Crystal; Symmetry; experimental value; Functional; Volume per atom [Å³ per atom]
otavite (cadmium carbonate); R-3c; volume = 11.39 Å³/atom (diffraction); DFT (LDA); 11.0